Task: estimate the MACE-MPA-0 (machine-learned potential) result for CsAg2AuS2 [C2/c, no. 15].
Answer: lowest optical phonon frequency at Γ (imaginary shown as negative) 14.01 cm-1

When unstrained BN (cubic, F-43m) is measured, the refractive index is 2.12. When unstrained BN (hexagonal layered (hBN), P63/mmc) is measured, the size of the birefringence is 0.9 (single crystal, at 250 nm, optically negative, imaging spectroscopic ellipsometry). When unstrained BN (zincblende, F-43m) is measured, the electronic permittivity is 4.5.
Q: What does PBEsol give for BN [F-43m] (+2% biaxial strain in the (111) plane, other dimensions held)?
A: The lowest optical phonon frequency at Γ (imaginary shown as negative) is 979.0 cm-1, the ⟨ε∞⟩ is 4.678, the mean long-wavelength refractive index is 2.163 and the signed birefringence (nε − nω) is -0.028.

Task: estimate the r²SCAN+D3(BJ) result for neptunyl fluoride [R-3m, no. 166] (remark: doubtful).
Answer: lowest optical phonon frequency at Γ (imaginary shown as negative) 64.78 cm-1

Task: estimate the PET-OMAD-S (machine-learned potential) result for Ti2GaSi [P63/mmc, no. 194].
Answer: lowest optical phonon frequency at Γ (imaginary shown as negative) 86.74 cm-1

Task: estimate the PET-OMAD-S (machine-learned potential) result for ordered NbMo0.5W0.5S5 [P-4m2, no. 115].
Answer: lowest optical phonon frequency at Γ (imaginary shown as negative) -52.74 cm-1

Task: estimate the MACE-MPA-0 (machine-learned potential) result for MoMnNi6 [P-6m2, no. 187].
Answer: lowest optical phonon frequency at Γ (imaginary shown as negative) 119.5 cm-1

Task: estimate the PBEsol result for BeZn3TeS3 [Amm2, no. 38].
Answer: lowest optical phonon frequency at Γ (imaginary shown as negative) 62.98 cm-1, ⟨ε∞⟩ 6.613, strong-absorption onset (α = 10 μm⁻¹) 3.276 eV, reflectance R at λ = 589 nm 23.33 %, real part of the complex refractive index at 589 nm 2.867 and optical constant k at λ = 589 nm 0.070

Task: estimate the MACE-MPA-0 (machine-learned potential) result for RhAu3Cu4 [I4/mmm].
Answer: lowest optical phonon frequency at Γ (imaginary shown as negative) 68.40 cm-1

Q: What does PET-MAD-S 1.6+D3(BJ) (machine-learned potential) give for Ba4SbTe2Cl [I4/mmm, no. 139]?
A: The lowest optical phonon frequency at Γ (imaginary shown as negative) is 40.49 cm-1.

Task: estimate the EAM (force field) result for PtAu3Pd3Al [C2/c].
Answer: lowest optical phonon frequency at Γ (imaginary shown as negative) 53.30 cm-1

Q: What does PET-OMat-S (machine-learned potential) give for SnCdTeSe [P4/mmm]?
A: The lowest optical phonon frequency at Γ (imaginary shown as negative) is -62.14 cm-1.

Task: estimate the PBEsol result for CaZn2O3 [P3m1] (at 6 GPa).
Answer: lowest optical phonon frequency at Γ (imaginary shown as negative) 35.92 cm-1

Q: What does PBEsol give for ordered NaInS1.5Te0.5 [C2, no. 5]?
A: The lowest optical phonon frequency at Γ (imaginary shown as negative) is 53.72 cm-1, the ⟨ε∞⟩ is 5.204 and the mean long-wavelength refractive index is 2.281.

Task: estimate the r²SCAN+D3(BJ) result for C4H7BrINS2 [Cc, no. 9] (6 GPa).
Answer: lowest optical phonon frequency at Γ (imaginary shown as negative) 47.15 cm-1

Task: estimate the r2SCAN result for NaC9H7O7 [P-1, no. 2] (-1.5% strain applied along the [001] axis).
Answer: lowest optical phonon frequency at Γ (imaginary shown as negative) 55.96 cm-1, ⟨ε∞⟩ 2.618 and mean long-wavelength refractive index 1.618

Task: estimate the BEEF-vdW result for ZrHfSnTe6 [P3m1, no. 156].
Answer: lowest optical phonon frequency at Γ (imaginary shown as negative) 10.30 cm-1

Q: What does PBEsol give for Nb4Ru5Cu [C2/m]?
A: The lowest optical phonon frequency at Γ (imaginary shown as negative) is 72.24 cm-1.

Q: What does r2SCAN give for Mn2Zr2CSi2 [I4/mmm] (remark: doubtful)?
A: The lowest optical phonon frequency at Γ (imaginary shown as negative) is 132.5 cm-1.

Task: estimate the MACE-MPA-0 (machine-learned potential) result for Cu2ZnSiS2Se2 [Fmm2].
Answer: lowest optical phonon frequency at Γ (imaginary shown as negative) 68.79 cm-1

Q: What does PBEsol give for NaCd2InSe4 [I-42m, no. 121]?
A: The lowest optical phonon frequency at Γ (imaginary shown as negative) is 41.97 cm-1.

Task: estimate the PBEsol+D3(BJ) result for GeH3Br [Cmc21, no. 36].
Answer: lowest optical phonon frequency at Γ (imaginary shown as negative) 43.35 cm-1

Task: estimate the SevenNet-0 (machine-learned potential) result for MgSnCl6 [R-3, no. 148].
Answer: lowest optical phonon frequency at Γ (imaginary shown as negative) 87.10 cm-1

Task: estimate the SevenNet-0 (machine-learned potential) result for ordered SrMg0.25Zn0.75Ge [Imm2, no. 44].
Answer: lowest optical phonon frequency at Γ (imaginary shown as negative) 25.67 cm-1

Q: What does PBEsol give for Pb2NiF6 [P-3m1, no. 164]?
A: The lowest optical phonon frequency at Γ (imaginary shown as negative) is -125.2 cm-1.

Task: estimate the MACE-MPA-0 (machine-learned potential) result for Ta3W2Ni [Cmmm].
Answer: lowest optical phonon frequency at Γ (imaginary shown as negative) 75.73 cm-1

Q: What does CHGNet 0.3.0 (machine-learned potential) give for K2Li2MoO4 [C2/m]?
A: The lowest optical phonon frequency at Γ (imaginary shown as negative) is 88.63 cm-1.

Task: estimate the PBEsol result for PtAgCu6 [P4/mmm, no. 123].
Answer: lowest optical phonon frequency at Γ (imaginary shown as negative) 100.2 cm-1

Q: What does CHGNet 0.3.0 (machine-learned potential) give for NaNCO [R3m, no. 160]?
A: The lowest optical phonon frequency at Γ (imaginary shown as negative) is 118.2 cm-1.

Task: estimate the PBEsol result for Sc4SbS2 [Cmcm, no. 63].
Answer: lowest optical phonon frequency at Γ (imaginary shown as negative) 42.20 cm-1

Q: What does SevenNet-l3i5 (machine-learned potential) give for TiMnFe2Ir2Al2 [P-4m2]?
A: The lowest optical phonon frequency at Γ (imaginary shown as negative) is 89.14 cm-1.

Q: What does MACE-MPA-0 (machine-learned potential) give for MnFe4Co2Ni [I4/mmm, no. 139]?
A: The lowest optical phonon frequency at Γ (imaginary shown as negative) is 79.75 cm-1.

Q: What does PET-OMat-S (machine-learned potential) give for ordered Sr0.5Ca0.5Au2Sn2 [P4mm, no. 99]?
A: The lowest optical phonon frequency at Γ (imaginary shown as negative) is -26.46 cm-1.